{"formula": "LiAgSbNi3O8", "sg": "R3m, no. 160", "xc": "PBEsol", "magnetic moment [μ_B/atom]": 0.21}
{"formula": "strontium cobalt germanide (SrCo2Ge2)", "sg": "I4/mmm, no. 139", "xc": "PBE", "calculated energy band gap [eV]": 0.00}
{"formula": "yttrium lutetium tantalum oxide (YLuTa2O8)", "sg": "P2, no. 3", "xc": "PBE", "CBM effective mass [mₑ]": 2.11}
{"formula": "intermetallic PdAu", "sg": "R-3m, no. 166", "case": "+1.2% isotropic strain within the (10-10) plane", "xc": "EAM (force field)", "ΔE vs. the undeformed cell [meV per atom]": 2.389, "direction-averaged in-plane stress σ_ip (positive for tension) [GPa]": 1.982}
{"formula": "wurtzite CdTe", "sg": "P6_3mc, no. 186", "xc": "Stillinger-Weber (force field)", "remark": "without LO-TO splitting", "ω_max(Γ) [1/cm]": 204, "experiment": "CdTe (F-43m): highest zone-centre phonon = 141 cm⁻¹ (Raman scattering)"}
{"formula": "lithium titanium tungsten oxide (Li2TiWO6)", "sg": "R3, no. 146", "xc": "PET-OMat-S (machine-learned potential)", "bulk modulus K [GPa]": 85}
{"formula": "Sn3S2Se4", "sg": "C2/m, no. 12", "case": "+1.5% isotropic strain within the (100) plane", "xc": "PBE0@PBE", "calculated energy band gap [eV]": 1.79}
{"formula": "ordered Sn0.25Ge0.25Si0.5O2", "sg": "Cmmm, no. 65", "case": "at 20 GPa", "xc": "HSE06@PBE", "calculated minimum direct band gap [eV]": 5.477}
{"formula": "zirconium selenide (ZrSe2)", "sg": "P-3m1, no. 164", "case": "-4.5% strain applied along the [11-20] axis", "xc": "LDA", "atomic volume [Å^3/atom]": 23.3}
{"formula": "ordered In0.5Al0.5N", "sg": "P3m1, no. 156", "xc": "PBE", "lowest zone-center optical phonon frequency (negative if imaginary) [1/cm]": 144.4}
{"formula": "AlBNAs", "sg": "R3m", "case": "-2.25% biaxial strain in the (10-10) plane, other dimensions held", "xc": "PBEsol", "remark": "without LO-TO splitting", "ω_max(Γ) [1/cm]": 900}
{"formula": "calcium zirconium tin oxide (Ca2ZrSnO6)", "sg": "Amm2, no. 38", "xc": "SevenNet-l3i5 (machine-learned potential)", "enthalpy of formation [eV atom⁻¹]": -2.62}
{"formula": "intermetallic MnFeCo", "sg": "P3m1, no. 156", "case": "+2.4% strain applied along the [11-20] axis", "xc": "r2SCAN", "magnetic moment [μ_B/atom]": 2.27}
{"formula": "intermetallic MnGa4", "sg": "Im-3m, no. 229", "xc": "PBEsol", "atomic volume [Å^3/atom]": 16.8}
{"formula": "alpha-Sn", "xc": "PBEsol", "theoretical density [g/cm³]": 5.654, "average nearest-neighbor distance [Å]": 2.829, "a [Å]": 6.534, "average distance from the Sn site to its 4 nearest neighbors [Å]": 2.829, "experiment": "density = 5.77 g/cm³ (α (gray tin, diamond cubic)), a = 6.504 Å (diamond)"}
{"formula": "KI", "sg": "Fm-3m", "case": "-1.5% uniaxial strain along [110]", "xc": "LDA", "calculated minimum direct band gap [eV]": 3.672, "experiment": "unstrained KI (Fm-3m): band gap = 6.3 eV"}